Cs2SeI4 [I4/mmm], -1.5% biaxial strain in the (001) plane / r2SCAN+D4 / static dielectric constant κ: 7
tetragonal K$_2$GeMoN$_4$ [I$\bar{4}$, #82] / DFT-PBEsol / static dielectric constant κ: 15
rutile germanium(IV) oxide [P4$_2$/mnm, #136], -2% uniaxial strain along [110] / r2SCAN+D3(BJ) / static dielectric constant κ: 12; vs lab value: unstrained GeO2 (P42/mnm): static permittivity 14.5 (single crystal, in the basal plane, infrared reflectance)
rutile magnesium difluoride [P4$_2$/mnm, #136] / r2SCAN+D4 / static dielectric constant κ: 5; vs lab value: static permittivity 5.5
trigonal RbCdIrBr$_6$ [P312, #149] / DFT-PBEsol / static dielectric constant κ: 6
ScAlO3 [P21/m] / DFT-PBEsol / static dielectric constant κ: 10
tetragonal AgCd$_2$AlTe$_4$ [I$\bar{4}$2m, #121], at 1.5 GPa / DFT (r2SCAN) / static dielectric constant κ: 10
LaYTl2S4 [P2/m] / DFT (r2SCAN) / static dielectric constant κ: 25